First-principles data

Crystal	Space group	System	experiment	Method	Remark	Computed smallest direct gap [eV]
ordered PbZr<sub>0.5</sub>Ti<sub>0.5</sub>O<sub>3</sub>	I4mm, No. 107	+1.5% (001) biaxial strain	-	PBEsol0	-	4.174
Mg3CdO4	Pm-3m	on the lattice of Mg3ZnO4	-	LAK	-	5.212
monoclinic InGaO<sub>3</sub>	C2/m, No. 12	(010)-plane biaxial strain: +4.5%, cell clamped out of plane	unstrained InGaO3 (β-Ga2O3 type, C2/m): band gap = 3.3 eV (approximate)	HSE06@PBE	-	2.867
beta-Si<sub>3</sub>N<sub>4</sub>	-	-	Si3N4 (γ, spinel, Fd-3m): band gap = 5.05 eV (direct)	PBE0@PBE	-	6.749
Pb<sub>2</sub>SnTiO<sub>6</sub>	P4/mmm, No. 123	-	-	PBE0	-	4.252
GaSbBr<sub>6</sub>	-	nanosheet, in-plane ε<sub>xx</sub> = ε<sub>yy</sub> = +3%	-	HSE06@PBE	-	3.114
Ga<sub>5</sub>AlP<sub>5</sub>Sb	P3m1, No. 156	-	-	r²SCAN	doubtful: the gap is so narrow that the bands may be crossed or inverted	0.083
LaLuAl<sub>2</sub>O<sub>6</sub>	P-3m1, No. 164	(11-20)-plane biaxial strain: +2.25%, cell clamped out of plane	-	GGA-PBE	-	3.333
HfSn3O8	C2/m	+2.4% biaxial strain in the (001) plane, other dimensions held	-	HSE06@PBE	-	3.157
Si<sub>3</sub>GeN<sub>4</sub>SeO	P1, No. 1	-1.5% (100) biaxial strain	-	r²SCAN	-	4.278
GeScSb3S7	P3m1	-2% uniaxial strain along [0001]	-	HSE	-	0.934
YSc<sub>2</sub>AlN<sub>4</sub>	C2, No. 5	+1.5% (100) biaxial strain	-	GGA-PBEsol	-	0.245
ordered Hf<sub>0.5</sub>Ti<sub>0.5</sub>O<sub>2</sub>	C2/m, No. 12	-	-	GGA-PBEsol	-	3.027
TiSiC2	P63mc	+3% biaxial strain in the (0001) plane	-	HSE	-	1.908
ordered Ba<sub>0.5</sub>Ca<sub>0.5</sub>TiO<sub>3</sub>	P4/mmm, No. 123	[110]–[001] shear strain: +1.8%	-	HSE	-	3.573
ordered In<sub>0.5</sub>Ga<sub>0.5</sub>AlO<sub>3</sub>	R3, No. 146	+1.2% (0001) biaxial strain	-	PBE0@PBE	-	5.263
Bi<sub>2</sub>Te<sub>2</sub>Se	-	nanosheet, in-plane ε<sub>xx</sub> = ε<sub>yy</sub> = +1%	-	WC	-	1.168
Ba<sub>2</sub>ZrSnO<sub>6</sub>	P4/mmm, No. 123	uniaxial strain ∥ [001]: +3%, transverse dimensions constant	unstrained BaZr0.5Sn0.5O3 (alloy, Pm-3m): band gap = 4.2 eV (UV-vis diffuse reflectance at room temperature)	HSE06@PBE	-	3.893
InTe	P6<sub>3</sub>/mmc, No. 194	-3.6% (0001) biaxial strain	InTe (P63/mmc): band gap = 2.1 eV (film, 1 layer, scanning tunnelling spectroscopy)	PBE+D3(BJ)	-	0.947
CuBiBr2I2	P2/m	at 3 GPa	-	LDA+U	-	0.996
ordered Mg<sub>0.5</sub>Cd<sub>0.5</sub>S<sub>0.25</sub>Se<sub>0.25</sub>Te<sub>0.5</sub>	Pmm2, No. 25	-1% (001) biaxial strain	-	r²SCAN	-	1.585
Ca<sub>3</sub>BN<sub>2</sub>Br<sub>3</sub>	R32, No. 155	-	-	GGA-PBEsol	-	3.324
BaSnO2	R3m	-	-	GGA-PBEsol	-	2.319
ordered RbGeBr<sub>1.5</sub>I<sub>1.5</sub>	Cm, No. 8	-	-	LAK	-	0.457